{"formula": "HoAuPb", "sg": "F-43m", "xc": "r2SCAN", "volume [Å3/atom]": 25.7, "observed": "volume 25.27 Å³/atom (diffraction)"}